Simulation summary

DFT-r2SCAN run on Ni3Fe3Se5S3 [R3m] finished: formation enthalpy = -0.43 eV per atom
DFT-r2SCAN run on MnBe4Al [F-43m] finished: mass density = 3.41 g/cm³, E_hull (compound itself excluded from the hull) = -46 meV/atom, N(E_F) = 0.35 per eV per atom
DFT-PBE run on NaCu3HfS4 [P-43m] finished: net spin moment = 0.00 μB/atom
DFT-r2SCAN run on Hf2ZrO6 [P-3m1] finished: volume = 10.8 A^3/atom
r²SCAN+rVV10 run on KSrAs [P4/nmm] finished: mass density = 2.98 g/cm³, E_hull (compound itself excluded from the hull) = 60 meV/atom, E_coh = 2.93 eV per atom
DFT-r2SCAN run on SrTi2O5 [Pmmn] finished: formation enthalpy = -3.39 eV per atom
r²SCAN+rVV10 run on Tl2SrTa2O7 [I4/mmm] finished: mass density = 9.03 g/cm³, E_coh = 6.31 eV per atom
DFT-r2SCAN run on Rh3In2Pb [P6/mmm] finished: volume = 20.0 A^3/atom
DFT-r2SCAN run on EuRhIn2 [Cmcm] finished: maximum local moment m_max = 6.73 μ_B, spontaneous magnetization = 0.88 T, absolute DOS spin polarization at E_F = 39 %, energy of the lowest non-ferromagnetic order relative to the ferromagnetic state = 6 meV per magnetic atom
r²SCAN+U run on Ac2MgVO6 [Pmna] finished: volume = 12.5 A^3/atom
a learned potential, Reuss's bound at 300 K, on a structure that the potential relaxed and DFT didn't run on lanthanum niobate [I41/amd] finished: MLFF Reuss bound on the bulk modulus at T = 300 K = 117.5 GPa; vs measured: LaNbO4 (C2/c): bulk modulus = 111 GPa (high-pressure study to 3.3 GPa)
r²SCAN+U run on trivanadium heptoxide [P1] finished: formation enthalpy = -2.27 eV per atom; vs measured: V3O7 (C2/c): formation enthalpy = -2327.9 kJ/mol, or -2.4127 eV/atom (298 K)
DFT-r2SCAN run on BaTiSi3O9 [P-6c2] finished: formation enthalpy = -3.20 eV per atom
r²SCAN+rVV10 run on CaLu2Te4 [P2/c] finished: formation enthalpy = -1.61 eV per atom
DFT-r2SCAN run on CaLaAlO4 [I4mm] finished: mass density = 5.30 g/cm³, E_hull (compound itself excluded from the hull) = 29 meV/atom, E_coh = 6.47 eV per atom
DFT-r2SCAN run on Li3Ni2Ga3O8 [R-3m] finished: net spin moment = 0.00 μB/atom
DFT-r2SCAN run on Np2SnGe2 [P4/mbm] finished: formation enthalpy = -0.54 eV per atom
DFT-r2SCAN run on Hf4Os6IrGe6 [Im-3m] finished: net spin moment = 0.00 μB/atom
r²SCAN+rVV10 run on PbMn2ThO6 [Pmc21] finished: maximum local moment m_max = 3.38 μ_B, spontaneous magnetization = 0.78 T, absolute DOS spin polarization at E_F = 100 %, energy of the lowest non-ferromagnetic order relative to the ferromagnetic state = 23 meV per magnetic atom
PET-MAD, harmonic (on a structure that the potential relaxed and DFT didn't) run on La2Pt2CdH5 [P4/mbm] finished: lowest Γ-point optical phonon frequency from a machine-learned potential (negative if imaginary) = -20 cm⁻¹, highest zone-centre mode wavenumber from an ML force field neglecting LO/TO splitting = 2015 cm⁻¹, lowest vibrational wavenumber among modes that double the unit cell (machine-learned force field, negative when imaginary) = -26 cm⁻¹, most negative phonon frequency (MLIP, 0 if no imaginary modes) = -26 cm⁻¹, MLIP maximum phonon frequency = 2015 cm⁻¹
DFT-HSE06 run on copper iodide [Pm] finished: theoretical minimum direct band gap = 1.87 eV; vs measured: CuI (F-43m): band gap = 2.95 eV (298 K)
DFT-PBE run on chlorate of potash [P213] finished: volume = 19.9 A^3/atom; vs measured: KClO3 (P21/m): volume = 17.05 Å³/atom (diffraction)
rev-vdW-DF2 run on RbTl4Br5 [P4/mmm] finished: mass density = 6.78 g/cm³, E_hull (compound itself excluded from the hull) = 4 meV/atom
DFT-r2SCAN run on Ba2TiReO6 [Fm-3m] finished: spontaneous magnetization = 0.00 T, energy of the lowest non-ferromagnetic order relative to the ferromagnetic state = -203 meV per magnetic atom
r²SCAN+rVV10 run on PrBi2O4I [P4/mmm] finished: formation enthalpy = -2.08 eV per atom
r²SCAN+U run on CsFeO2 [Pca21] finished: maximum local moment m_max = 3.67 μ_B, spontaneous magnetization = 0.00 T, energy of the lowest non-ferromagnetic order relative to the ferromagnetic state = -346 meV per magnetic atom; vs measured: CsFeO2 (Pbca): ordered moment = 3.9 μB (for Fe, neutron powder diffraction)
r²SCAN+U run on LiUOsO6 [R3] finished: net spin moment = 0.00 μB/atom
DFT-r2SCAN run on Zr3Pd2CuAl3 [P-62m] finished: mass density = 6.72 g/cm³, E_coh = 5.11 eV per atom, N(E_F) = 0.492 per eV per atom
DFT-r2SCAN run on Sm6Mo5Te28 [Cm] finished: volume = 30.4 A^3/atom
DFT-r2SCAN run on Mg2PtSi [Fm-3m] finished: mass density = 6.94 g/cm³, E_coh = 3.79 eV per atom, N(E_F) = 0.30 per eV per atom
DFT-r2SCAN run on polar lithium osmate finished: maximum local moment m_max = 1.03 μ_B, spontaneous magnetization = 0.00 T, energy of the lowest non-ferromagnetic order relative to the ferromagnetic state = -229 meV per magnetic atom
r²SCAN+rVV10 run on Mn3Br8 [R-3m] finished: net spin moment = 1.18 μB/atom